Simulation summary

| compound | space group | system | observed | method | remark | result |
|---|---|---|---|---|---|---|
| Cs₂NaAsBr₅Cl | I4mm, no. 107 | - | - | HSE06 | - | volume 34.2 Å³/atom |
| BaPbPtO₃ | C2/m, no. 12 | - | - | HSE06 | doubtful: this method may have relaxed the cell to another structure than the given one | mean electron mass 0.54 m_e |
| ScAlO₃ | R3c, no. 161 | - | ScAlO3 (perovskite, Pnma): shear modulus 140 GPa (isotropic aggregate value) | PBEsol | - | hole mass (harmonic mean over directions) 1.096 m_e; shear modulus (Hill average) 103.3 GPa; Young's modulus (Hill average) 262.4 GPa; elastic constant C11 382.5 GPa; elastic constant C12 177.3 GPa |
| ZrReSeTe3 | P3m1 | - | - | LDA+SOC | - | theoretical band gap 0.00 eV |
| ordered Mg₀.₂Hg₀.₈S₀.₂Te₀.₈ | Imm2, no. 44 | uniaxial strain ∥ [001]: -3%, transverse dimensions constant | - | MACE-MPA-0 (machine-learned potential) | without LO-TO splitting | top optical phonon 273 cm-1 |
| TiNbNi | Fmmm, no. 69 | - | - | HSE06 | - | density of states within about 0.2 eV of the Fermi level 0.641 states/eV per atom |
| ordered In₀.₅Al₁.₅NAs | P3m1, no. 156 | - | - | HSE12 | - | lowest optical phonon at the zone centre (negative if imaginary) 52.96 cm⁻¹ |
| ordered AlP₀.₄As₀.₄Sb₀.₂ | R3m, no. 160 | - | - | r2SCAN | - | lattice constant a 4.024 Å; lattice constant c 49.45 Å; density 3.366 g/cm³; mean distance to the nearest neighbour 2.430 Å |
| SrLa2HfO6 | R3 | - | - | rMGGAC | - | hole mass (harmonic mean over directions) 2.164 m_e |
| Ba₂SH₂ | P3̄m1, no. 164 | under 4.5 GPa pressure | - | LDA | - | theoretical band gap 1.65 eV |
| CuGaGe | P4/nmm | - | - | r2SCAN+SOC | - | energy of formation 0.04 eV/atom |
| ordered Mg₀.₂₅Hg₀.₇₅Te | P4̄3m, no. 215 | - | - | PET-OMAD-S (machine-learned potential) | - | volume 34.3 Å³/atom |
| Sr₂ScNbO₆ | R3̄, no. 148 | - | - | HSE06 | - | energy of formation -3.25 eV/atom |
| ordered Cd₀.₅Zn₀.₅S₀.₂₅Te₀.₂₅Se₀.₅ | Amm2, no. 38 | - | - | Stillinger-Weber (force field) | - | shear modulus (Hill average) 31.59 GPa; Young's modulus (Hill average) 81.43 GPa; highest zone-centre vibration of the computed cell 405.1 cm⁻¹; energy of mixing from Cd2Zn2STe3 and Cd2Zn2SSe3 in the Amm2 structure 15.43 meV/atom; Poisson's ratio (Hill average) 0.289; longitudinal speed of sound in a polycrystal 4.436 km/s |
| Nb₂In | I4/mmm, no. 139 | - | - | MS-PBEl | - | density of states within about 0.2 eV of the Fermi level 0.788 states/eV per atom; mean Fermi velocity 3.540 10⁵ m/s |
| Pb₂Fe₂OS₂F₂ | I4/mmm, no. 139 | -1% (001) biaxial strain | - | PBEsol | without LO-TO splitting | top optical phonon 571 cm-1 |
| LaNbO₄ | I4₁/amd, no. 141 | - | LaNbO4 (monoclinic fergusonite, C2/c): band gap 4.35 eV (powder, UV-vis diffuse reflectance) | WC | - | theoretical smallest direct gap 4.342 eV |
| BaMg₂Pb₃S₆ | C2/m, no. 12 | - | - | MS0 | doubtful: it includes the strain energy of another functional's geometry | energy of formation -1.08 eV/atom |
| ordered ZrGa₀.₅Al₁.₅ | R3̄m, no. 166 | - | - | PBEsol | without LO-TO splitting | top optical phonon 467 cm-1 |
| VMnRu₂ | P4/mmm, no. 123 | - | - | PBEsol | - | volume 13.0 Å³/atom |
| AlSiTe₃ | P3̄1m, no. 162 | at the lattice parameters of InSiTe₃ | - | LDA | - | theoretical band gap 0.90 eV |
| YAgOS | R3̄m, no. 166 | - | - | MACE-MPA-0 (machine-learned potential) | - | bulk modulus 80 GPa |
| CrPt₅ | P4/mmm, no. 123 | - | - | AM05 | doubtful: it includes the strain energy of another functional's geometry | energy of formation -0.08 eV/atom |
| K₃H₂F | P3̄m1, no. 164 | - | - | r2SCAN | - | static permittivity 6.5 |
| CuY2ScN | P4/mmm | - | - | r2SCAN+D3(BJ)-ATM | - | energy of formation -0.86 eV/atom |
| ordered Al₁.₅In₀.₅S₃ | R3, no. 146 | - | - | r2SCAN | without LO-TO splitting | top optical phonon 390 cm-1 |
| LaPdNi4 | Cmmm | - | - | MACE-MPA-0 (machine-learned potential) | - | shear modulus (Hill average) 53.60 GPa; Young's modulus (Hill average) 139.4 GPa; Poisson's ratio (Hill average) 0.301; longitudinal speed of sound in a polycrystal 4.665 km/s; transverse speed of sound in a polycrystal 2.490 km/s; elastic Debye temperature 333.1 K |
| ZrTiSe4 | P2/m | +3% biaxial strain in the (100) plane | - | rVV10 | - | lowest optical phonon at the zone centre (negative if imaginary) -73.42 cm⁻¹ |
| B4P3Sb | P3m1 | +1% uniaxial strain along [1-100], other dimensions held | - | BEEF-vdW | doubtful: the gap is so narrow that the bands may be crossed or inverted | theoretical smallest direct gap 0.998 eV |
| ordered HfS₀.₅Se₁.₅ | Pm, no. 6 | - | HfS0.5Se1.5 (alloy, P-3m1): band gap 1.35 eV (300 K, optical absorption edge) | DD-RSH-CAM+SOC | - | theoretical smallest direct gap 1.367 eV |
| Y2CN2O2 | P63/mmc | +1.5% uniaxial strain along [0001] | - | r2SCAN | - | lattice constant a 3.690 Å; lattice constant c 16.61 Å; density 4.234 g/cm³; mean distance to the nearest neighbour 1.795 Å; shortest distance from O to its first shell of neighbours 2.219 Å; longest distance from O to its first shell of neighbours 2.331 Å |
| ordered BBr₀.₅I₂.₅ | Pm, no. 6 | under 6 GPa pressure | - | r2SCAN+D3(BJ) | - | volume 27.8 Å³/atom |